Simulation summary

A (112) slab of HgCd₂TeSe₂ (space group Imm2) was studied in r2SCAN, where its surface energy equals 0.36 J/m2.
A (100) slab of Y₆Fe₂Ga (space group Immm) was studied in r2SCAN, where its surface energy equals 1.09 J/m2.
ScInO₃ (space group R3̄) was studied in HSE06, where its computed band gap equals 4.88 eV.
Within r2SCAN, Ti₃Pd₈Zn₂Sn₃ (space group Pm3̄m) is found to have a bulk modulus of 155 GPa.
Within PBEsol, Ti2FeAl (space group Fm-3m) is found to have a volume of 14.2 Å³/atom.
Within r2SCANh, Sr₄Ni₂O₇ (space group Cmce) is found to have a band gap by r2SCANh of 1.51 eV and an excess of the least direct gap over the band gap by r2SCANh of 0.16 eV.
CPN₃ (space group Cmcm) was studied in r2SCAN+rVV10, where its formation energy equals 0.01 eV/atom.
Ra₂ThMoO₆ (space group Fm3̄m) was studied in HSE06, where its formation energy equals -2.83 eV/atom.
Within r2SCAN+U, Fe₃V₂O₈ (space group Cmc2₁) is found to have a shear modulus of 63 GPa and a Young's modulus of 167 GPa.
Within r2SCAN+rVV10, Y₂ZrN₂S₂ (space group P2/m) is found to have a net magnetic moment of 0.00 μB/atom.
A (110) slab of chalcopyrite-type zinc silicon diphosphide was studied in r2SCAN, where its ionization energy equals 5.79 eV.
Within r2SCAN+rVV10, BiMoSbSe5 (space group R3m) is found to have a volume of 25.0 Å³/atom.
Within r2SCAN, BaRuI₆ (space group P3̄1m) (remark: the magnetic order is undecided) is found to have a net magnetic moment of 0.25 μB/atom.
Within r2SCAN+rVV10, indium sesquitelluride (In₂Te₃) (space group Cc) is found to have a volume of 35.9 Å³/atom. In experiments on In2Te3 (F-43m), the volume is 35.18 Å³/atom (diffraction).
Within r2SCAN+U+rVV10, copper sesquioxide (Cu₂O₃) (space group R3̄c) is found to have a net magnetic moment of 0.00 μB/atom.
Within r2SCAN+rVV10, MgZrAs₂Se₆ (space group P3̄m1) is found to have a volume of 23.3 Å³/atom.
La₂Co₄Cu₅Ag (space group Cmmm) was studied in r2SCAN, where its energy above competing phases equals 80 meV/atom and its states at Fermi level equals 0.50 per eV per atom.
Within r2SCAN, Fe2Pt (space group I4/mmm) is found to have a formation energy of -0.20 eV/atom.
NdRu2O5 (space group Pnma) was studied in r2SCAN, where its volume equals 11.5 Å³/atom.
Within r2SCAN, LiSiBO4 (space group I-4) is found to have a shear modulus of 77 GPa and a Young's modulus of 184 GPa.
LaVMn₂ (space group R3̄m) was studied in r2SCAN, where its volume equals 20.2 Å³/atom.
potassium cyanide (KCN) (space group P1) was studied in r2SCAN, where its net magnetic moment equals 0.00 μB/atom.
tantalum orthoborate (TaBO₄) (space group I4₁/a) was studied in HSE06, where its net magnetic moment equals 0.00 μB/atom.
orthorhombic beryllium silicon nitride (space group Pna2₁) was studied in an optimally tuned hybrid, where its computed band gap equals 7.37 eV.
Within r2SCAN+DMFT at 600 K with a fixed double counting, paramagnetic, NbMn₂C₂ (space group P3̄) (double counting: fixed, bands: r2scan, kelvin: 600) is found to have a paramagnet's gap by DMFT of 0.0 eV, a paramagnet's largest lasting local moment along one axis by DMFT of 0.84 μB and a largest instantaneous local moment along one axis by DMFT of 2.11 μB.
Within r2SCAN, YHf₃N₃ (space group R3m) is found to have a density of 11.29 g/cm³, an energy above competing phases of 9 meV/atom, a cohesive energy of 7.07 eV/atom and a states at Fermi level of 0.29 per eV per atom.
Within PBEsol+DMFT at 600 K with a fixed double counting, paramagnetic, VRuAs (space group P6̄2m) (double counting: fixed, bands: pbesol, kelvin: 600) is found to have a paramagnet's gap by DMFT of 0.0 eV, a mass enhancement by DMFT of 2.54, an electronic heat capacity coefficient γ by DMFT, per formula unit of 42.6 mJ/(mol K²), a paramagnet's largest lasting local moment along one axis by DMFT of 1.38 μB and a largest instantaneous local moment along one axis by DMFT of 2.28 μB.
Within PBEsol+DMFT at 600 K, NaSr₃Ti₂V₂N₈ (space group P4mm) (double counting: following, bands: pbesol, kelvin: 600) is found to have a magnetic ions' share of the states at the poorer edge of the gap by DMFT, taken as 0 if there is no gap or a wide band sets it of 0.00 %.
Within PBEsol+DMFT at 600 K with a fixed double counting, Cr3Ni3C (space group Fd-3m) (double counting: fixed, bands: pbesol, kelvin: 600) is found to have a magnetic ions' share of the states at the poorer edge of the gap by DMFT, taken as 0 if there is no gap or a wide band sets it of 0.00 %.
Within r2SCAN, rock salt strontium monoxide is found to have a bulk modulus of 94 GPa. In the lab, SrO (Fm-3m) shows a bulk modulus of 91 GPa (NaCl type, mean cation polyhedral modulus, equals crystal's by symmetry).
Within r2SCAN+rVV10, Mn2Rh2S5 (space group P3m1) is found to have a formation energy of -0.82 eV/atom.
Within r2SCAN+U, Li9Fe6Cr(PO4)8 (space group Pm) is found to have a density of 3.51 g/cm³ and an energy above competing phases of 5 meV/atom.